orthorhombic La2MnCoSi6 (Amm2, #38), -1.5% biaxial strain in the (001) plane by r2SCAN meta-GGA => unit cell dimension a 5.839 angstrom, lattice parameter b 5.822 angstrom, unit cell dimension c 9.852 angstrom, crystal density 5.555 g/cm3, nearest-neighbor distance averaged over all atoms 2.419 angstrom, shortest center-to-vertex distance in the Si coordination polyhedron 2.260 angstrom
thortveitite-type In2Ge2O7 (C2/m), +1.5% biaxial strain in the (001) plane by r2SCAN meta-GGA => unit cell dimension a 6.802 angstrom, lattice parameter b 8.956 angstrom, unit cell dimension c 4.881 angstrom, crystal density 5.587 g/cm3, nearest-neighbor distance averaged over all atoms 1.818 angstrom, shortest center-to-vertex distance in the In coordination polyhedron 2.138 angstrom [measured: In2Ge2O7 (C2/m): a = 6.647, b = 8.773, c = 4.918 Å (300 K, X-ray diffraction, on the paper's own axes)]
orthorhombic MgSn3O4 (Pmm2, #25) by r²SCAN+rVV10 => unit cell dimension a 3.771 angstrom, lattice parameter b 7.604 angstrom, unit cell dimension c 4.760 angstrom, crystal density 5.406 g/cm3, nearest-neighbor distance averaged over all atoms 2.094 angstrom
Na2ThAs2 (P-3m1), +1.2% biaxial strain in the (11-20) plane by HSE06 hybrid DFT => unit cell dimension a 4.507 angstrom, unit cell dimension c 7.683 angstrom, crystal density 5.306 g/cm3, nearest-neighbor distance averaged over all atoms 2.925 angstrom, shortest center-to-vertex distance in the Na coordination polyhedron 2.901 angstrom, maximum first-shell Na–neighbour separation r_max 3.225 angstrom
trigonal AlBPSb (P3m1, #156), +2% biaxial strain in the (0001) plane by r2SCAN meta-GGA => unit cell dimension a 3.843 angstrom, unit cell dimension c 6.323 angstrom, crystal density 3.913 g/cm3, nearest-neighbor distance averaged over all atoms 2.183 angstrom, shortest center-to-vertex distance in the B coordination polyhedron 2.003 angstrom, maximum first-shell B–neighbour separation r_max 2.003 angstrom
trigonal Ga2AlN3 (P3m1, #156), at 20 GPa by r2SCAN meta-GGA => unit cell dimension a 3.067 angstrom, unit cell dimension c 7.516 angstrom, crystal density 5.655 g/cm3, nearest-neighbor distance averaged over all atoms 1.865 angstrom, shortest center-to-vertex distance in the N coordination polyhedron 1.832 angstrom, maximum first-shell N–neighbour separation r_max 1.908 angstrom
monoclinic AsTe2 (C2/m, #12) by r2SCAN meta-GGA => unit cell dimension a 14.95 angstrom, lattice parameter b 3.964 angstrom, unit cell dimension c 6.390 angstrom, crystal density 6.198 g/cm3, nearest-neighbor distance averaged over all atoms 2.683 angstrom, β (conventional cell) 110.8 degrees
LaBiAl2O6 (R3), +1% biaxial strain in the (0001) plane by r2SCAN meta-GGA => unit cell dimension a 5.425 angstrom, unit cell dimension c 13.10 angstrom, crystal density 7.428 g/cm3, nearest-neighbor distance averaged over all atoms 2.009 angstrom, shortest center-to-vertex distance in the Al coordination polyhedron 1.886 angstrom, maximum first-shell Al–neighbour separation r_max 1.963 angstrom
rhombohedral Mg5ZnO6 (R32, #155), +1% biaxial strain in the (0001) plane by r2SCAN meta-GGA => unit cell dimension a 6.079 angstrom, unit cell dimension c 12.54 angstrom, crystal density 3.511 g/cm3, nearest-neighbor distance averaged over all atoms 2.024 angstrom, shortest center-to-vertex distance in the Mg coordination polyhedron 2.020 angstrom, maximum first-shell Mg–neighbour separation r_max 2.090 angstrom
Sr3SSe2 (Immm) by r2SCAN meta-GGA => unit cell dimension a 4.378 angstrom, lattice parameter b 6.203 angstrom, unit cell dimension c 13.15 angstrom, crystal density 4.212 g/cm3, nearest-neighbor distance averaged over all atoms 3.074 angstrom, mean bond length at the Sr site for 6-fold coordination 3.099 angstrom
Na2La4Ta2S11O (P1) by r2SCAN meta-GGA => unit cell dimension a 6.510 angstrom, lattice parameter b 7.265 angstrom, unit cell dimension c 9.626 angstrom, crystal density 4.859 g/cm3, nearest-neighbor distance averaged over all atoms 2.480 angstrom, shortest center-to-vertex distance in the La coordination polyhedron 2.469 angstrom
WCuAl (P4/nmm) by r2SCAN meta-GGA => unit cell dimension a 3.171 angstrom, unit cell dimension c 8.461 angstrom, crystal density 10.71 g/cm3, nearest-neighbor distance averaged over all atoms 2.584 angstrom, mean bond length at the W site for 14-fold coordination 2.857 angstrom
tetragonal Li2ZnGeSe4 (I-42m, #121) by r2SCAN meta-GGA => unit cell dimension a 5.561 angstrom, unit cell dimension c 11.90 angstrom, crystal density 4.220 g/cm3, nearest-neighbor distance averaged over all atoms 2.420 angstrom [measured: Li2ZnGeSe4 (monoclinic, Pc): density 4.193 g/cm³ (calculated from X-ray cell)]
hexagonal BCl3 (P63/m, #176) by HSE06+D3 => unit cell dimension a 6.255 angstrom, unit cell dimension c 6.827 angstrom, crystal density 1.682 g/cm3, nearest-neighbor distance averaged over all atoms 1.733 angstrom, shortest center-to-vertex distance in the B coordination polyhedron 1.733 angstrom, maximum first-shell B–neighbour separation r_max 1.733 angstrom [measured: a = 6.08, c = 6.55 Å (BCl3 type, 108 K); BCl3 (hexagonal, P63): density 1.8 g/cm³ (calculated from crystal structure)]
Ga3AlPAs3 (R3m), -2.4% biaxial strain in the (11-20) plane by HSE06 hybrid DFT => unit cell dimension a 3.923 angstrom, unit cell dimension c 38.07 angstrom, crystal density 4.740 g/cm3, nearest-neighbor distance averaged over all atoms 2.384 angstrom, shortest center-to-vertex distance in the Ga coordination polyhedron 2.333 angstrom, maximum first-shell Ga–neighbour separation r_max 2.433 angstrom
orthorhombic ordered Sr0.25Ca0.75Te0.5S0.5 (Cmmm, #65), -1.5% biaxial strain in the (001) plane by r2SCAN meta-GGA => unit cell dimension a 8.536 angstrom, lattice parameter b 12.25 angstrom, unit cell dimension c 4.374 angstrom, crystal density 3.829 g/cm3, nearest-neighbor distance averaged over all atoms 3.029 angstrom, shortest center-to-vertex distance in the Sr coordination polyhedron 3.099 angstrom